Simulation summary

Crystal	Symmetry	System	experiment	Method	Remark	Result
GeO2	P21/c	-	-	HSE06	-	mean electron mass 0.41 electron masses
ordered Hf$_{0.2}$Zr$_{0.8}$N	I4/mmm	under biaxial strain of -1.2% in the (001) plane	-	PET-MAD-S 1.6 (machine-learned potential)	-	energy relative to the unstrained cell 6.056 meV/atom; mean in-plane stress, positive in tension -6.920 GPa
Ta$_3$MoN$_2$	P3m1	under biaxial strain of +3% in the (0001) plane	-	r²SCAN	-	lattice constant a 3.160 Å; lattice constant c 9.324 Å; density 13.73 g/cm³; mean distance to the nearest neighbour 2.164 Å; shortest distance from Mo to its first shell of neighbours 2.154 Å; longest distance from Mo to its first shell of neighbours 2.154 Å
sodium lithium lutetium phosphide NaLi2LuP2	P-3m1, #164	-	-	r²SCAN	-	hole mass (harmonic mean over directions) 0.318 m_e
Ce$_2$S$_2$Te	P-3m1	cell parameters taken from Lu$_2$S$_2$Te	-	PET-OMat-S (machine-learned potential)	-	elastic constant C44 46.33 GPa; Poisson's ratio (Hill average) 0.329; longitudinal speed of sound in a polycrystal 4.110 km/s; transverse speed of sound in a polycrystal 2.076 km/s; elastic Debye temperature 235.9 K
C$_7$H$_9$NO$_2$Se	P1	[001] axis strained uniaxially by +1.2%	-	HSEsol	-	calculated band gap 5.2 eV
TlRhSe$_2$	R-3m	-	-	PBEsol	-	density of states within about 0.2 eV of the Fermi level 0.459 states/eV per atom; mean Fermi velocity 3.878 10⁵ m/s; shear modulus (Hill average) 20.81 GPa; Young's modulus (Hill average) 56.12 GPa; elastic constant C11 117.0 GPa; elastic constant C12 46.50 GPa
Mg$_3$In$_2$Pb$_3$	Immm	-	-	r²SCAN	-	volume 26 Å³ per atom
TiVN2	R-3m	-2.4% uniaxial strain along [11-20]	-	PBEsol	-	volume 9 Å³ per atom
vanadium ditelluride (VTe$_2$)	R3m	at 1.5 GPa	-	HSE06+D3(BJ)	-	calculated band gap 0.0 eV
Zr$_2$MnIr$_2$RhAl$_2$	P-4m2	-	-	HSE06	-	volume 15 Å³ per atom
NbIr$_4$Al	F-43m	-	-	PBEsol	-	density of states within about 0.2 eV of the Fermi level 0.874 states/eV per atom
WC-type zirconium monotelluride	-	[11-20] axis strained uniaxially by +1.2%	-	HSE06	-	calculated band gap 0.0 eV
Pb$_3$Mg$_5$S$_8$	P3m1	-	-	r²SCAN	-	energy of formation -1.2 eV per atom
C$_7$H$_7$IN$_2$Se	P-1	at 2 GPa	-	rVV10	-	calculated smallest direct gap 2.485 eV
titanium monoselenide (TiSe)	P6$_3$/mmc	-	TiSe (phase not stated): formation enthalpy -222 kJ/mol (298.15 K, provisional value, uncertainty 42 kJ/mol, phase homogeneity range uncertain, calorimetry)	LDA	-	energy of formation -1.2 eV per atom
V2Re2Se5Te3	P3m1	-	-	rev-vdW-DF2	doubtful	net moment 0.1 μB per atom
LaIrAs	I4$_1$md	[100] axis strained uniaxially by -3%	-	MACE-MPA-0 (machine-learned potential)	-	energy relative to the unstrained cell 4.586 meV/atom; uniaxial stress, positive in tension -2.208 GPa
LaCo	P6$_3$/mmc	-	-	optB88-vdW	-	density of states within about 0.2 eV of the Fermi level 0.723 states/eV per atom; mean Fermi velocity 3.577 10⁵ m/s; spin polarisation near the Fermi level -1.12 %; largest spin moment on one atom 0.583 μB
CoAu$_3$Al$_4$	P-3m1	cell parameters taken from CoAu$_3$Sn$_4$	-	LDA	-	calculated band gap 0.0 eV
CrFeB2	Cmcm	-	-	r²SCAN	-	density 6.396 g/cm³; mean distance to the nearest neighbour 1.955 Å; lattice constant a 2.943 Å; lattice constant b 9.563 Å; lattice constant c 4.777 Å; mean distance from the Cr site to its 14 nearest neighbours 2.370 Å
WTa$_5$Al$_2$	P-4m2	-	-	MS2	-	calculated band gap 0.0 eV
Mg$_5$Hg$_2$Se$_7$	R3m	-	-	PBEsol+D3	-	mean electron mass 0.10 electron masses
Pr$_2$Fe$_2$O$_3$Se$_2$	I4/mmm	under biaxial strain of +1.5% in the (001) plane	-	PBEsol	doubtful	density of states within about 0.2 eV of the Fermi level 2.119 states/eV per atom
Ag	Fm-3m	-0.75% biaxial strain in the (111) plane	-	LDA	doubtful: the k-mesh, or the interpolation on it, may be too coarse	energy relative to the unstrained cell 1.392 meV/atom; mean in-plane stress, positive in tension -1.893 GPa
TaZr$_4$W$_5$	P4/mmm	-	-	LAK	-	density of states within about 0.2 eV of the Fermi level 1.310 states/eV per atom
La$_6$InSn$_2$	P-62m	-	-	HSE06	-	energy of formation -0.6 eV per atom
Sc6Ru4FeCo	P4/mmm	-	-	r²SCAN	-	net moment 0.2 μB per atom
KAuPSe3	C2/m	+2.4% uniaxial strain along [100], other dimensions held	unstrained KAuPSe3 (C2/m): band gap 1.93 eV (powder, 295 K, diffuse reflectance absorption edge)	ωB97X	-	calculated smallest direct gap 6.541 eV
PbTi$_2$RuO$_6$	Fm-3m	at 8 GPa	-	PBEsol	-	volume 11 Å³ per atom
SnInO$_4$	I-4m2	-	-	LAK	-	density of states within about 0.2 eV of the Fermi level 1.116 states/eV per atom
Zn$_2$RhAl$_3$	R-3m	at 10 GPa	-	PET-OMat-S (machine-learned potential)	-	volume 15 Å³ per atom